First-principles data

[GGA-PBEsol] BZO [Imma]: cell volume per atom = 14.6 Å³ per atom; vs measured: BaZrO3 (Pm-3m): volume 14.73 Å³/atom (diffraction)
[MEAM (force field)] Pd-Ni compound PdNi₄ [I4/mmm]: cell volume per atom = 11.8 Å³ per atom
[BLYP] Pb₅SSe₄ [Immm]: cell volume per atom = 32.0 Å³ per atom
[TM] Ba4Hf2ZrTiS12 [I4mm]: cell volume per atom = 24.0 Å³ per atom